Calculated properties

r²SCAN + SOC run on BaSnS3 (Pnma) (remark: The undoped crystal's own electrons and holes change the coefficient by 10 μV/K or more up to 10¹⁸ per cm³ at 900 K, and the second set's often at heavier doping and lower temperature too. Those values hang on the gap, and on giving electrons and holes the same relaxation time. r2SCAN usually makes a gap too narrow. HSE06 gives these bands a gap of 1.68 eV) finished: undoped conductivity σ divided by scattering time τ at 600 K = 0.00014 ×10¹⁸ per Ω m s, undoped conductivity σ divided by scattering time τ at 900 K = 0.010 ×10¹⁸ per Ω m s
r²SCAN+rVV10 run on elpasolite LuLiCs₂Cl₆ finished: Lu–Cl nearest-neighbor distance = 2.57 Å, Li–Cl nearest-neighbor distance = 2.58 Å, Cs–Cl nearest-neighbor distance = 3.64 Å
r²SCAN+U run on MoIn₂SbO₈ (Cmmm) finished: average frequency weighted by the In partial VDOS = 179 cm-1, average frequency weighted by the Mo partial VDOS = 251 cm-1, average frequency weighted by the Sb partial VDOS = 231 cm-1, average frequency weighted by the O partial VDOS = 453 cm-1
DFT (r2SCAN) run on AlGaZnSe₄ (I4̄) finished: cv at 298 K = 0.339 kJ/(kg K)
r²SCAN+rVV10 run on ordered TlTe₀.₅S₁.₅ (Pnma) (remark: without LO-TO splitting) finished: highest Γ-point phonon frequency = 345 cm-1; vs experiment: highest zone-centre phonon = 342 cm⁻¹ (far-infrared spectroscopy)
HSE06 + SOC run on FeSi-type ruthenium monosilicide (P2₁3), p-type conduction finished: S at carrier concentration 1e+18 cm⁻³ and T = 900 K = 18 uV/K, S at carrier concentration 1e+19 cm⁻³ and T = 900 K = 95 uV/K, S at carrier concentration 1e+20 cm⁻³ and T = 900 K = 328 uV/K, S at carrier concentration 1e+21 cm⁻³ and T = 900 K = 188 uV/K
DFT (r2SCAN) run on ordered In₀.₅Al₀.₅P (I4̄2d) finished: maximum Pockels coefficient r_max = 1.93 pm/V, max. electro-optic FOM (n³r) = 47.1 pm/V, largest n³r divided by the dielectric constant along the field = 4.29 pm/V
r²SCAN and HSE06 run on wurtz-kesterite FeAg₂SiS₄ (remark: signs depend on the cell's orientation) finished: d11 = -6.7 pC/N, d12 = 5.0 pC/N, d13 = 2.9 pC/N, d15 = 0.3 pC/N, d24 = 2.3 pC/N, d26 = 8.4 pC/N